Calculated properties

Compound, Symmetry, System, Method, Volume per atom [Å3/atom], measured
C54-TiSi₂, -, at 4.5 GPa, PBE, 13.7, TiSi2 (Fddd) at ambient pressure: volume 14.14 Å³/atom (diffraction)
SnZnTe₂, "R-3m, no. 166", -, PET-OMAD-S (machine-learned potential), 26.4, -
SnSi5Ge5C, Pm, -1% uniaxial strain along [100], PBEsol, 20.1, -
IrMn, "P4/mmm, no. 123", -, PET-OMat-S (machine-learned potential), 13.3, volume 13.53 Å³/atom (diffraction)
Ga₅Al₃P₃As₅, "P3m1, no. 156", -, PET-OMAD-S (machine-learned potential), 21.8, -
tetragonal ZrOS, -, +2% biaxial strain in the (001) plane, LDA, 13.5, unstrained ZrOS (P213): volume 15.40 Å³/atom (diffraction)
antifluorite Mg₂Sn, "Fm-3m, no. 225", -, PBE, 26.3, volume 25.80 Å³/atom (diffraction)
BaCo₂As₂O₈, "R-3, no. 148", -, PBE+U, 13.7, "volume 13.08 Å³/atom (293 K, diffraction)"
Sn₂GeSi, "R3m, no. 160", -, rev-vdW-DF2, 28.6, -
Cr₂SeTe, "P4mm, no. 99", +0.8% uniaxial strain along [100], rev-vdW-DF2, 20.2, -
CdHgSe2, R3m, -3% biaxial strain in the (0001) plane, PBE+D3(BJ), 28.2, -
Ge₃Si₃N₈, "Pm, no. 6", -1% biaxial strain in the (010) plane, PBEsol, 11.2, -